hafnium titanium carbide (HfTiC) [No. 160] was studied in GGA-PBEsol, where its average DOS within approximately ±0.2 eV of the Fermi level equals 0.607 states/eV per atom and its average Fermi velocity equals 3.148 10⁵ m/s.
hafnium zirconium germanide (HfZrGe2) [No. 65] (at 5 GPa) was studied in GGA-PBE, where its average DOS within approximately ±0.2 eV of the Fermi level equals 0.414 states/eV per atom and its average Fermi velocity equals 4.525 10⁵ m/s.
Within DFT-LDA, GeBiInTe4 [I-4m2] (remark: doubtful) is found to have an average DOS within approximately ±0.2 eV of the Fermi level of 0.318 states/eV per atom.
AsB4N3 [No. 25] (+1% biaxial strain in the (100) plane, other dimensions held) was studied in PBE+D4, where its average DOS within approximately ±0.2 eV of the Fermi level equals 0.051 states/eV per atom.
CSiTaV [No. 160] (+2.4% biaxial strain in the (0001) plane) was studied in GGA-PBEsol, where its average DOS within approximately ±0.2 eV of the Fermi level equals 0.837 states/eV per atom and its average Fermi velocity equals 3.590 10⁵ m/s.
Within GGA-PBEsol, AsAu2PPb [No. 38] is found to have an average DOS within approximately ±0.2 eV of the Fermi level of 0.327 states/eV per atom.
intermetallic MnFePd3Ni3 [No. 115] was studied in WC, where its average DOS within approximately ±0.2 eV of the Fermi level equals 0.724 states/eV per atom, its electron spin polarization in an energy window around E_F equals -38.28 % and its highest spin magnetic moment among all atomic sites equals 3.386 μB.
tungsten molybdenum nitride (WMoN2) [No. 164] was studied in GGA-PBE, where its average DOS within approximately ±0.2 eV of the Fermi level equals 0.447 states/eV per atom and its average Fermi velocity equals 7.223 10⁵ m/s.
Within GGA-PBEsol, Ni6As2P [P-6] (+2.25% biaxial strain in the (0001) plane) (remark: doubtful: the k-mesh, or the interpolation on it, may be too coarse) is found to have an average DOS within approximately ±0.2 eV of the Fermi level of 0.656 states/eV per atom.
Within GGA-PBE, tantalum vanadium phosphide (TaVP2) [No. 25] is found to have an average DOS within approximately ±0.2 eV of the Fermi level of 0.258 states/eV per atom.
Bi2GeI2 [No. 166] was studied in PBE+D3(BJ) (remark: doubtful), where its average DOS within approximately ±0.2 eV of the Fermi level equals 0.035 states/eV per atom.
SiTi [I-4m2] (on the lattice of SiGa) was studied in GGA-PBEsol, where its average DOS within approximately ±0.2 eV of the Fermi level equals 0.415 states/eV per atom and its average Fermi velocity equals 3.856 10⁵ m/s.
Within GGA-PBE, intermetallic NaW7 [No. 115] is found to have an average DOS within approximately ±0.2 eV of the Fermi level of 0.639 states/eV per atom.
intermetallic FeCoMnNi [No. 47] (-1% uniaxial strain along [100]) was studied in GGA-PBEsol, where its average DOS within approximately ±0.2 eV of the Fermi level equals 1.399 states/eV per atom, its average Fermi velocity equals 2.537 10⁵ m/s, its electron spin polarization in an energy window around E_F equals 36.72 %, its highest spin magnetic moment among all atomic sites equals 1.624 μB, its energy relative to the unstrained structure equals 0.656 meV per atom and its uniaxial stress (+ tensile, − compressive) equals -2.012 GPa.
Within GGA-PBE, AsCs2I6Li [No. 123] is found to have an average DOS within approximately ±0.2 eV of the Fermi level of 0.365 states/eV per atom.
Within GGA-PBE, tantalum digermanide [No. 139] (at 3 GPa) is found to have an average DOS within approximately ±0.2 eV of the Fermi level of 0.278 states/eV per atom and an average Fermi velocity of 7.861 10⁵ m/s.
Within GGA-PBE, AsBInP [No. 115] (remark: doubtful) is found to have an average DOS within approximately ±0.2 eV of the Fermi level of 0.084 states/eV per atom.
Within r2SCAN meta-GGA, silver lithium copper sulfide (AgLiCuS2) [No. 119] (at 8 GPa) is found to have an average DOS within approximately ±0.2 eV of the Fermi level of 0.515 states/eV per atom.
Ni3AgCu2In2 [Pmm2] was studied in MS2, where its average DOS within approximately ±0.2 eV of the Fermi level equals 0.598 states/eV per atom.
Within GGA-PBEsol, lanthanum manganese silicide (LaMn2Si2) [No. 139] is found to have an average DOS within approximately ±0.2 eV of the Fermi level of 0.625 states/eV per atom, an electron spin polarization in an energy window around E_F of -15.14 % and a highest spin magnetic moment among all atomic sites of 1.859 μB. As measured, LaMn2Si2 (I4/mmm) has an ordered moment of 2.4 μB (for Mn, 2 K, neutron diffraction).
Within revPBE, beta-LiAl [Fd-3m] (+1.5% biaxial strain in the (001) plane) is found to have an average DOS within approximately ±0.2 eV of the Fermi level of 0.181 states/eV per atom, an average Fermi velocity of 5.753 10⁵ m/s, an energy relative to the unstrained structure of 1.527 meV per atom and a mean in-plane normal stress in the tension-positive convention of 1.026 GPa.
Within GGA-PBE, NiAs-type PtSn [No. 194] is found to have an average DOS within approximately ±0.2 eV of the Fermi level of 0.366 states/eV per atom and an average Fermi velocity of 9.695 10⁵ m/s.
Within r2SCAN meta-GGA, Nb2TaRu3 [P4/mmm] is found to have an average DOS within approximately ±0.2 eV of the Fermi level of 0.989 states/eV per atom.
intermetallic BaAlSn [No. 187] was studied in r2SCAN meta-GGA, where its average DOS within approximately ±0.2 eV of the Fermi level equals 0.455 states/eV per atom, its average Fermi velocity equals 5.320 10⁵ m/s, its Voigt–Reuss–Hill shear modulus equals 30.81 GPa, its Young's modulus (Voigt–Reuss–Hill average) equals 73.93 GPa, its elastic stiffness constant C11 equals 96.53 GPa and its elastic stiffness constant C12 equals 28.83 GPa.